Q: What does DFT-LDA give for Zr2InAs in R3m?
A: The formation energy is -0.72 eV/atom.

Task: estimate the PET-OMat-S (machine-learned potential) result for tetragonal intermetallic HfIn2Zn in I-4m2, no. 119.
Answer: formation energy -0.03 eV/atom

Q: What does r2SCAN meta-GGA give for CsK3Ag2Sb2 in Pm?
A: The formation energy is -0.49 eV/atom.

Task: estimate the PET-OMat-S (machine-learned potential) result for rhombohedral Ga2SbSe in R-3m, no. 166.
Answer: formation energy -0.12 eV/atom

Q: What does RPA@r²SCAN give for tetragonal intermetallic RhCu2Mg3 in P4/mmm, no. 123?
A: The formation energy is -0.23 eV/atom.

Task: estimate the r²SCAN+SOC result for trigonal C5Ge4Si3 in P3m1, no. 156.
Answer: formation energy 0.63 eV/atom

Task: estimate the optB88-vdW result for hexagonal magnesium silicide in P-62m, no. 189 (remark: doubtful: it includes the strain energy of another functional's geometry).
Answer: formation energy -0.13 eV/atom
Measurements on Mg2Si (Fm-3m) find a formation enthalpy of -67 kJ/mol.

Q: What does MS0 give for rhombohedral tantalum titanium carbide (TaTi5C3) in R3, no. 146 (remark: doubtful: it includes the strain energy of another functional's geometry)?
A: The formation energy is -0.62 eV/atom.